DFT results

TaFe2 (Fd-3m) by SevenNet-0 (machine-learned potential) → atomic volume 13.0 Å3/atom
fluorite-type PtGa2 by DFT (LDA) → atomic volume 16.9 Å3/atom; vs experiment: volume = 17.21 Å³/atom (diffraction)
YGaAlN3 (P21), +0.8% axial strain in the [010] direction by PET-OMAD-S (machine-learned potential) → atomic volume 12.8 Å3/atom
ThAu2 (P6/mmm) by DFT-r2SCAN → atomic volume 22.8 Å3/atom; vs experiment: volume = 22.25 Å³/atom (diffraction)
LaYGa2O6 (I-42m) by r2SCAN+rVV10 → atomic volume 11.2 Å3/atom
TiVO4 (Pmc21) by DFT-PBE → atomic volume 16.5 Å3/atom
NaCsGeH6 (F-43m) by PET-MAD-S 1.6 (machine-learned potential) → atomic volume 16.1 Å3/atom
Co3GeSnS2 (R-3m) by DFT-PBEsol → atomic volume 14.0 Å3/atom
AlBNP (P-6m2) by revPBE+D3(BJ) → atomic volume 13.2 Å3/atom
B2NSb (Cm) by DFT-PBE → atomic volume 12.8 Å3/atom
Al2SbCl (P-6m2) by rev-vdW-DF2 → atomic volume 26.7 Å3/atom
Cs3RbCl4 (Cmmm), +1% uniaxial strain along [010] by DFT-PBE → atomic volume 36.0 Å3/atom
CdZnS2 (Ima2) by DFT-PBE → atomic volume 23.0 Å3/atom
YScAuGa (P-43m), 3 GPa by DFT-PBEsol → atomic volume 19.9 Å3/atom
ordered Na0.5Li0.5FeP (P4mm) by DFT-PBEsol → atomic volume 14.7 Å3/atom
Nb2WMo (Cmm2) by PET-MAD-S 1.6 (machine-learned potential) → atomic volume 17.0 Å3/atom